{"formula": "K₂CdCr₂O₈·2H₂O", "sg": "P-1", "xc": "r2SCAN", "largest phonon frequency in the Brillouin zone [cm⁻¹]": 3422, "highest zone-center longitudinal optical phonon frequency [cm⁻¹]": 3422, "centroid of the phonon DOS [cm⁻¹]": 638, "Debye temperature from the mean phonon frequency [K]": 1223, "widest gap in the phonon density of states [cm⁻¹]": 1567, "zero-point vibrational energy (ZPVE) [meV per atom]": 118.6}
{"formula": "Y₄N₂S₃", "sg": "C2/m", "case": "T/K = 300", "xc": "r2SCAN", "median group speed of heat-carrying modes in the direction of poorest heat conduction [km s⁻¹]": 2.1, "median τ of heat-carrying phonons along the direction of lowest κ [ps]": 18}
{"formula": "Sc3AlN", "sg": "Pm-3m", "xc": "r2SCAN", "room-temperature resistivity [μΩ cm]": 23.0, "experiment": "Sc3AlN (Pm-3m): resistivity 41.2 μΩ cm (single crystal, film, 295 K)"}
{"formula": "cubic CsClO₄", "xc": "r2SCAN", "maximum thickness-shear electromechanical coupling coefficient k² [%]": 0.6, "largest effective transverse piezoelectric coefficient of a clamped film [C m⁻²]": 0.05, "maximum piezoelectric energy-harvesting figure of merit (FOM) [GPa]": 0.06}